C8H20F6N4O6PRh2 (P-1): theory against experiment

### Volume
| source | value | notes |
|---|---|---|
| r2SCAN+rVV10 | 9.42 Å³/atom | calculated |
| measured | 9.82 Å³/atom | 118 K, diffraction |